{"compound": "OsCl4F2", "space_group": "P-1, #2", "method": "r2SCAN+rVV10", "μ0M [T]": 0.17, "DOS spin polarization at EF [%]": 100}
{"compound": "AlIn2BiS6", "space_group": "C2/c, #15", "method": "r2SCAN+rVV10 shifted to the HSE06 gap", "index of refraction at 589 nm along a principal axis tilted 36° from a": 2.71, "real part of the refractive index for E ∥ b at 589 nm": 2.84, "refractive index at 14° from [001] at a wavelength of 589 nm": 2.90}
{"compound": "Fr2PbCl6", "space_group": "Fm-3m", "method": "r2SCAN+rVV10", "zz component of the Fr electric-field-gradient tensor in its principal axis system [×10²¹ V/m²]": 0.00, "zz component of the Pb electric-field-gradient tensor in its principal axis system [×10²¹ V/m²]": 0.00, "zz component of the Cl electric-field-gradient tensor in its principal axis system [×10²¹ V/m²]": 18.0, "Cl quadrupolar asymmetry parameter ηQ": 0.00, "unsigned quadrupole coupling constant (QCC) of Cl [MHz]": 35.6, "highest pure quadrupole resonance frequency of chlorine [MHz]": 17.8}
{"compound": "SrCaNi4Ge2", "space_group": "P-6m2", "method": "DFT-r2SCAN", "Fermi-level DOS projected onto Sr 4d orbitals (per eV per Sr atom)": 0.33, "Fermi-level DOS projected onto Ca 3d orbitals (per eV per Ca atom)": 0.23, "Fermi-level DOS projected onto Ni 3d orbitals (per eV per Ni atom)": 0.59, "Fermi-level DOS projected onto Ge 4s orbitals (per eV per Ge atom)": 0.023, "Fermi-level DOS projected onto Ge 4p orbitals (per eV per Ge atom)": 0.40}
{"compound": "Ir6Hf5Mg", "space_group": "Immm, #71", "method": "DFT-r2SCAN", "interband ε2 at 0.5 eV": 30, "interband ε2 at 0.75 eV": 29, "interband ε2 at 1 eV": 23, "interband ε2 at 1.25 eV": 21, "interband ε2 at 1.5 eV": 20, "interband ε2 at 2 eV": 18}
{"compound": "RhTl3O6", "space_group": "R-3, #148", "method": "DFT-r2SCAN", "real part of the dielectric constant at a wavelength of 633 nm": 10, "imaginary part of the dielectric function at 633 nm": 6.4}
{"compound": "SnCeCsSe4", "space_group": "P21/m, #11", "method": "r2SCAN+rVV10", "nearest-neighbour Sn–Se distance [Å]": 2.49, "nearest-neighbour Ce–Se distance [Å]": 3.00, "nearest-neighbour Cs–Se distance [Å]": 3.46}
{"compound": "PdAgCl6", "space_group": "C2/c, #15", "method": "r2SCAN+rVV10", "T_MFA [K]": 53, "Curie–Weiss temperature [K]": -46, "magnon band width [meV]": 29}
{"compound": "Zr5MnSb3", "space_group": "P-62m", "method": "DFT-r2SCAN", "largest on-site spin moment (sphere-integrated) [Bohr magnetons]": 3.39, "E(best non-AM order) − E(best AM order) [meV per magnetic atom]": -76}
{"compound": "Nb3I7Cl", "space_group": "P3m1", "method": "r2SCAN+rVV10", "energy above the hull (EAH) [meV/atom]": 21, "cohesive energy (E_coh) [eV per atom]": 3.65, "crystallographic density Dx [g/cm3]": 5.85, "ΔHf (incl. SOC) [eV per atom]": -0.748}
{"compound": "UCu4Ba2Se6", "space_group": "P21/c, #14", "method": "r2SCAN shifted to the HSE06 gap", "n(0)": 2.65, "electronic dielectric constant": 7.03, "real part of the complex refractive index at 589 nm": 3.05, "long-wavelength Δn": 0.213, "birefringence at a wavelength of 589 nm": 0.501, "direct absorption edge (α = 1 μm⁻¹) [eV]": 2.13}
{"compound": "HfAuBa2Se5", "space_group": "Cmc21, #36", "method": "r2SCAN+rVV10", "volume per atom [A^3/atom]": 27.9}
{"compound": "Au7Sb", "space_group": "C2/m, #12", "method": "DFT-r2SCAN", "shortest Au–Au distance [Å]": 2.89, "nearest-neighbour Au–Sb distance [Å]": 2.90}
{"compound": "Ba4SrSn5O15", "space_group": "R-3m", "method": "DFT-r2SCAN", "nearest-neighbour Sn–O distance [Å]": 2.05, "nearest-neighbour Sr–O distance [Å]": 2.87, "nearest-neighbour Ba–O distance [Å]": 2.89}
{"compound": "Fr3IrF6", "space_group": "C2/m", "method": "DFT-HSE06", "calculated smallest direct band-gap energy Eg,dir [eV]": 4.06, "calculated energy gap including spin-orbit interaction [eV]": 3.57, "calculated minimum direct band gap with spin-orbit coupling [eV]": 3.61}
{"compound": "AgPd4Mg", "space_group": "Cmmm, #65", "method": "DFT-r2SCAN", "avg. Im ε_inter for λ from 800 to 2500 nm": 32}
{"compound": "NiCr3As4", "space_group": "P2/m, #10", "method": "DFT-r2SCAN", "volume per atom [A^3/atom]": 16.2}
{"compound": "Mo7Hf2Dy2O28", "space_group": "C2/c, #15", "lab value": "volume 16.45 Å³/atom (diffraction)", "method": "DFT-r2SCAN", "volume per atom [A^3/atom]": 16.7}
{"compound": "SnBiSb2", "space_group": "P4/mmm", "method": "r2SCAN+rVV10", "electronic density of states N(EF) with SO coupling [per eV per atom]": 0.57}
{"compound": "C11H8BrNO3", "space_group": "P-1, #2", "method": "r2SCAN+rVV10", "E_form [eV per atom]": -0.15}
{"compound": "Mn5CrTi4", "space_group": "P4/mmm, #123", "method": "DFT-r2SCAN", "magnetic moment [Bohr magnetons per atom]": 0.42}
{"compound": "C13H10FNO4S", "space_group": "Pc, #7", "method": "r2SCAN+rVV10", "N 2p PDOS per atom integrated over occupied states": 2.0, "normalized first moment of the occupied N 2p projected density of states about the VBM [eV]": -7.33, "S 3p PDOS per atom integrated over occupied states": 1.8, "normalized first moment of the occupied S 3p projected density of states about the VBM [eV]": -6.36, "F 2p PDOS per atom integrated over occupied states": 5.3, "normalized first moment of the occupied F 2p projected density of states about the VBM [eV]": -5.05}
{"compound": "TaGaBi2O7", "space_group": "Imma, #74", "method": "DFT-r2SCAN", "volume per atom [A^3/atom]": 12.9}
{"compound": "Cu2Pb2Br7", "space_group": "C2/m, #12", "method": "r2SCAN+rVV10", "hole mass 12° off the a-axis [m_0]": 3.2, "b-axis hole effective mass [m_0]": 5.8, "m* of holes at 12° from the normal to (001) [m_0]": 8.1}